DFT results

At the an estimate of Ce³⁺'s light (r2SCAN+U ΔSCF and a learned potential's force constants) level, BaMg2Ga2N4 (space group #8) shows an estimated Ce³⁺ Stokes shift of 0.10 eV and an estimated PL linewidth of each Ce(III) doublet component at T = 300 K of 129 meV. At the an estimate of Ce³⁺'s light (r2SCAN+U ΔSCF and a learned potential's force constants) level, SrYF5 (space group #15) shows an estimated Ce³⁺ Stokes shift of 0.30 eV and an estimated PL linewidth of each Ce(III) doublet component at T = 300 K of 222 meV. At the an estimate of Ce³⁺'s light (r2SCAN+U ΔSCF and a learned potential's force constants) level, BaGa(BO3)F2 (space group #176) shows an estimated Ce³⁺ Stokes shift of 0.34 eV and an estimated PL linewidth of each Ce(III) doublet component at T = 300 K of 228 meV. According to an estimate of Ce³⁺'s light (r2SCAN+U ΔSCF and a learned potential's force constants), Sr3Ga2O6 (space group #148) (site: Sr2) (remark: in a strongly distorted host) has an estimated Ce³⁺ Stokes shift of 0.42 eV and an estimated PL linewidth of each Ce(III) doublet component at T = 300 K of 260 meV. At the an estimate of Ce³⁺'s light (r2SCAN+U ΔSCF and a learned potential's force constants) level, scheelite-type BaWO4 shows an estimated Ce³⁺ Stokes shift of 0.24 eV and an estimated PL linewidth of each Ce(III) doublet component at T = 300 K of 202 meV. At the an estimate of Ce³⁺'s light (r2SCAN+U ΔSCF and a learned potential's force constants) level, SrMg2Ga2N4 (space group #12) shows an estimated Ce³⁺ Stokes shift of 0.11 eV and an estimated PL linewidth of each Ce(III) doublet component at T = 300 K of 130 meV. At the an estimate of Ce³⁺'s light (PBEsol ΔSCF and a learned potential's force constants) level, KGd(CO3)2 (space group #156) (remark: in a strongly distorted host) shows an estimated Ce³⁺ Stokes shift of 0.28 eV and an estimated PL linewidth of each Ce(III) doublet component at T = 300 K of 233 meV. According to an estimate of Ce³⁺'s light (PBEsol ΔSCF and a learned potential's force constants), olivine-type Ca2SiS4 has an estimated Ce³⁺ Stokes shift of 0.37 eV and an estimated PL linewidth of each Ce(III) doublet component at T = 300 K of 239 meV. According to an estimate of Ce³⁺'s light (r2SCAN+U ΔSCF and a learned potential's force constants), Sr2CaAlO4F (space group #69) has an estimated Ce³⁺ Stokes shift of 0.18 eV and an estimated PL linewidth of each Ce(III) doublet component at T = 300 K of 170 meV. At the an estimate of Ce³⁺'s light (r2SCAN+U ΔSCF and a learned potential's force constants) level, Li2BaS2 (space group #164) shows an estimated Ce³⁺ Stokes shift of 0.22 eV and an estimated PL linewidth of each Ce(III) doublet component at T = 300 K of 186 meV. At the an estimate of Ce³⁺'s light (r2SCAN+U ΔSCF and a learned potential's force constants) level, SrMgP2O7 (space group #14) shows an estimated Ce³⁺ Stokes shift of 0.43 eV and an estimated PL linewidth of each Ce(III) doublet component at T = 300 K of 257 meV. According to an estimate of Ce³⁺'s light (r2SCAN+U ΔSCF and a learned potential's force constants), LiYSiO4 (space group P21/c) has an estimated Ce³⁺ Stokes shift of 0.45 eV and an estimated PL linewidth of each Ce(III) doublet component at T = 300 K of 271 meV. At the an estimate of Ce³⁺'s light (PBEsol ΔSCF and a learned potential's force constants) level, Sr4Al6O12S (space group I-43m) shows an estimated Ce³⁺ Stokes shift of 0.09 eV and an estimated PL linewidth of each Ce(III) doublet component at T = 300 K of 122 meV. According to an estimate of Ce³⁺'s light (r2SCAN+U ΔSCF and a learned potential's force constants), Na3GdI3Br3 (space group R3) has an estimated Ce³⁺ Stokes shift of 0.14 eV and an estimated PL linewidth of each Ce(III) doublet component at T = 300 K of 142 meV. At the an estimate of Ce³⁺'s light (r2SCAN+U ΔSCF and a learned potential's force constants) level, Ca4MgAl2Si3O14 (space group #1) shows an estimated Ce³⁺ Stokes shift of 0.29 eV and an estimated PL linewidth of each Ce(III) doublet component at T = 300 K of 226 meV. According to an estimate of Ce³⁺'s light (r2SCAN+U ΔSCF and a learned potential's force constants), K3GdBr3Cl3 (space group #146) has an estimated Ce³⁺ Stokes shift of 0.14 eV and an estimated PL linewidth of each Ce(III) doublet component at T = 300 K of 145 meV.